Computed values

Cu<sub>3</sub>Ag (#12), (001) plane strained biaxially by -1.2%
functional: LDA
D(E) averaged from about 0.2 eV below to about 0.2 eV above E<sub>F</sub>: 0.283 states/eV per atom
average v<sub>F</sub>: 10.42 10⁵ m/s
strain energy: 1.249 meV atom⁻¹
average in-plane normal stress (+ tensile, − compressive): -1.583 GPa

Pb5Sn2Se7 (Immm), Immm order with 29% unlike pairs
functional: BLYP
remark: doubtful: it includes the strain energy of another functional's geometry
energy relative to the Immm ordering with 43% unlike pairs: -0.132 meV atom⁻¹

V<sub>2</sub>Y<sub>2</sub>O<sub>7</sub> (#227), at 4.5 GPa
functional: GGA-PBEsol
volume per atom: 11.0 A^3/atom

CaH<sub>2</sub>Te<sub>2</sub> (#164)
functional: rVV10
volume per atom: 27.2 A^3/atom

Ga<sub>4</sub>ScZr (#191)
functional: HSE
formation enthalpy: -0.56 eV atom⁻¹

V2Au2Al3Ga (Fmmm)
functional: PBEsol+DMFT
maximum PM-phase persistent d-shell moment: 1.144 μB
max. d-shell μ<sub>inst</sub>: 2.208 μB
quasi-particle mass in units of the bare band mass: 2.183

Lu<sub>2</sub>C (#164)
functional: r²SCAN
calculated band gap: 0.00 eV

Al<sub>3</sub>CoNi<sub>2</sub> (#156)
functional: HSE
magnetic moment: 0.37 μB/atom

ScSeF (P63mc)
functional: GGA-PBEsol
formation enthalpy: -2.56 eV atom⁻¹

AuLaCaSSe<sub>2</sub> (#63), at 2 GPa
functional: r²SCAN
unit-cell edge length a: 4.089 angstrom
unit cell dimension b: 13.24 angstrom
cell parameter along the c axis: 10.69 angstrom
theoretical density: 6.494 g/cc
⟨d<sub>NN</sub>⟩: 2.690 angstrom
shortest Au nearest-neighbour distance: 2.567 angstrom

Ga<sub>4</sub>N<sub>3</sub>P (#8)
functional: MACE-MPA-0 (machine-learned potential)
volume per atom: 13.8 A^3/atom

PbCdSTe (R3m), at 1.5 GPa
functional: PET-MAD-S 1.6 (machine-learned potential)
volume per atom: 26.6 A^3/atom

La<sub>2</sub>S<sub>2</sub>Se (#166)
functional: rev-vdW-DF2
compression modulus: 29 GPa

IrB<sub>2</sub> (#59), at 10 GPa
functional: optB88-vdW
D(E) averaged from about 0.2 eV below to about 0.2 eV above E<sub>F</sub>: 0.266 states/eV per atom

GeSb4Se7 (P-3m1), +0.5% uniaxial strain along [1-100]
functional: r²SCAN+rVV10
unit-cell edge length a: 4.033 angstrom
cell parameter along the c axis: 22.49 angstrom
theoretical density: 5.849 g/cc
⟨d<sub>NN</sub>⟩: 2.812 angstrom
shortest Se nearest-neighbour distance: 2.788 angstrom
first-shell Se bond distance (max.): 2.999 angstrom

In<sub>3</sub>Al<sub>3</sub>Rh<sub>2</sub> (#26), at 6 GPa
functional: GGA-PBEsol
volume per atom: 17.2 A^3/atom

Al<sub>4</sub>Ti<sub>5</sub> (#193), lattice parameters set to Zr<sub>5</sub>Al<sub>4</sub> values
functional: PBEsol+DMFT
maximum PM-phase persistent d-shell moment: 0.519 μB
max. d-shell μ<sub>inst</sub>: 1.723 μB
quasi-particle mass in units of the bare band mass: 1.404

Ag<sub>3</sub>Rb<sub>2</sub>CsAs<sub>2</sub> (#166), (0001) plane strained biaxially by -3%
functional: r²SCAN
calculated smallest valence-to-conduction band gap at the same k-point: 1.370 eV

Sc9Al3N2 (P-3m1), at 4 GPa
functional: GGA-PBEsol
volume per atom: 17.3 A^3/atom

C<sub>6</sub>Al<sub>2</sub>Cl<sub>10</sub>N<sub>2</sub>S<sub>4</sub> (#2), at 1.5 GPa
functional: HSE06+D3(BJ)
calculated band gap: 1.50 eV

Zn<sub>3</sub>Be<sub>3</sub>S<sub>4</sub>Te<sub>2</sub> (#156), (0001) plane strained biaxially by +0.75%
functional: r²SCAN
strain energy: 1.102 meV atom⁻¹
average in-plane normal stress (+ tensile, − compressive): 1.197 GPa

MoNb<sub>2</sub>TaAs<sub>4</sub> (#25)
functional: GGA-PBEsol
formation enthalpy: -0.59 eV atom⁻¹

Al<sub>7</sub>PAs<sub>2</sub>Sb<sub>4</sub> (#160), at 2 GPa
functional: PET-MAD-S 1.6 (machine-learned potential)
volume per atom: 25.4 A^3/atom

AlPtTi (#194)
functional: PET-MAD-S 1.6 (machine-learned potential)
formation enthalpy: -0.99 eV atom⁻¹

Sr<sub>4</sub>PBiO (#107)
functional: r²SCAN
volume per atom: 29.5 A^3/atom

HfCu<sub>2</sub>Te<sub>3</sub> (#12), under uniaxial strain of -2.4% in the [100] direction
functional: r²SCAN
calculated smallest valence-to-conduction band gap at the same k-point: 0.463 eV

Al<sub>4</sub>Ag<sub>5</sub> (#193)
functional: PET-MAD-S 1.6 (machine-learned potential)
lowest q = 0 optical phonon frequency ν<sub>opt</sub> (minus sign if imaginary): -60.68 1/cm

AlCu<sub>4</sub>Mg<sub>3</sub> (#139)
functional: r²SCAN
calculated band gap: 0.00 eV

C<sub>10</sub>F<sub>8</sub> (#14), at 1 GPa
functional: r²SCAN+D4
volume per atom: 11.2 A^3/atom
observed: C10F8 (P21/c) at ambient pressure: volume = 11.76 Å³/atom (100 K, diffraction)

B2 CoAl (Pm-3m)
functional: MS2
volume per atom: 11.2 A^3/atom

MnPd2 (C2/m)
functional: GGA-PBEsol
magnetic moment: 0.00 μB/atom

SnGe<sub>3</sub>C<sub>10</sub> (#160)
functional: GGA-PBEsol
volume per atom: 9.6 A^3/atom